Simulation summary

According to PBEsol, ZrSrSi$_2$ (Amm2, orthorhombic) (+0.5% biaxial strain in the (001) plane) has a mean atomic volume of 21.9 Å3/atom. At the r²SCAN level, aluminium antimonide (R$\bar{3}$m, rhombohedral) (at 4 GPa) shows a mean atomic volume of 21.3 Å3/atom. Experiment gives AlSb (F-43m) at ambient pressure a volume of 28.86 Å³/atom (diffraction). According to rSCAN, cadmium(II) telluride (+3.6% uniaxial strain along [001]) has a mean atomic volume of 35.6 Å3/atom. In the lab, unstrained CdTe (F-43m) shows a volume of 34.01 Å³/atom (diffraction). According to PBE, TiTaNb5N7 (I4mm) (at 8 GPa) has a mean atomic volume of 10.4 Å3/atom.